{"compound": "Pt2Co5Ni3", "space_group": "P3m1", "system": "pressure: 10 GPa", "method": "DFT-PBEsol", "net moment [μB/atom]": 1.1}
{"compound": "VCo4Ga3", "space_group": "P4/mmm", "method": "DFT-r2SCAN", "remark": "doubtful", "net moment [μB/atom]": 0.4}
{"compound": "LiMgFeO3", "space_group": "Imm2", "system": "-0.75% axial strain in the [001] direction", "method": "LDA+U", "net moment [μB/atom]": 0.0}
{"compound": "MnPtS2", "space_group": "R-3m", "system": "moments aligned ferromagnetically", "method": "DFT-PBEsol", "net moment [μB/atom]": 0.5}
{"compound": "LiNbO3-type TiMnO3", "system": "biaxially strained by -1.6% in the (0001) plane", "method": "DFT-r2SCAN", "net moment [μB/atom]": 0.0}
{"compound": "LiZrCoSi", "space_group": "P-43m", "method": "MGGAC", "net moment [μB/atom]": 0.2}
{"compound": "Lu5TiZn6", "space_group": "Immm", "method": "DFT-PBEsol", "net moment [μB/atom]": 0.1}
{"compound": "MoFe2Ni5", "space_group": "I4/mmm", "method": "rev-vdW-DF2", "remark": "doubtful", "net moment [μB/atom]": 0.7}
{"compound": "LiFe3C", "space_group": "Pm-3m", "method": "MS-PBEl", "net moment [μB/atom]": 1.0}
{"compound": "Sr2CrTaO6", "space_group": "P4/mbm", "method": "LDA+U", "remark": "not the ground state", "net moment [μB/atom]": 0.3}
{"compound": "Heusler TiCo2Sn", "space_group": "Fm-3m", "system": "biaxially strained by +1.5% in the (110) plane", "method": "DFT (LDA)", "net moment [μB/atom]": 0.4, "observed": "unstrained TiCo2Sn (Fm-3m): saturation moment per atom 0.48 μB"}
{"compound": "SrMnSb2", "space_group": "P4/nmm", "method": "HISS", "net moment [μB/atom]": 0.0}
{"compound": "Fe2NiSn", "space_group": "P4/mmm", "system": "on the lattice of Ir2NiSn", "method": "LAK", "net moment [μB/atom]": 1.6}
{"compound": "MnFe2Al", "space_group": "I4/mmm", "method": "DFT-HSE06", "remark": "doubtful: the run may have ended in a false, metastable or unconverged electronic or spin state", "net moment [μB/atom]": 0.0, "observed": "MnFe2Al (L21): saturation moment per atom 0.395 μB (spontaneous magnetisation at 4.2 or 5 K)"}
{"compound": "PuZn2", "space_group": "Fd-3m", "method": "DFT-HSE06", "net moment [μB/atom]": 1.9}
{"compound": "Heusler TaCo2Al", "system": "biaxially strained by +1% in the (001) plane", "method": "DFT-PBEsol", "remark": "doubtful: the smearing may have much effect on the result", "net moment [μB/atom]": 0.5, "observed": "unstrained TaCo2Al (Fm-3m): saturation moment per atom 0.375 μB"}
{"compound": "PdNi5", "space_group": "C2/m", "method": "vdW-DF2", "net moment [μB/atom]": 0.6}
{"compound": "Co2Au3In2Bi", "space_group": "Pmm2", "system": "pressure: 4 GPa", "method": "DFT-r2SCAN", "net moment [μB/atom]": 0.4}
{"compound": "PuGe", "space_group": "Pnma", "system": "+1.5% biaxial strain parallel to (100), zero out-of-plane strain", "method": "DFT-PBEsol", "net moment [μB/atom]": 2.9}
{"compound": "MgLa2FeO6", "space_group": "C2/m", "system": "pressure: 4 GPa", "method": "DFT-PBEsol", "net moment [μB/atom]": 0.2}
{"compound": "Ni7Cu2", "space_group": "P-62m", "method": "WC", "net moment [μB/atom]": 0.4}
{"compound": "FeCo2Ga4", "space_group": "I4/mmm", "system": "+2.4% biaxial strain in the (001) plane, other dimensions held", "method": "DFT-PBEsol", "net moment [μB/atom]": 0.0}
{"compound": "gadolinium dicarbide", "space_group": "C2/m", "method": "DFT-PBEsol", "net moment [μB/atom]": 2.3}
{"compound": "cubic Laves phase NpIr2", "method": "DFT-PBEsol", "net moment [μB/atom]": 1.1}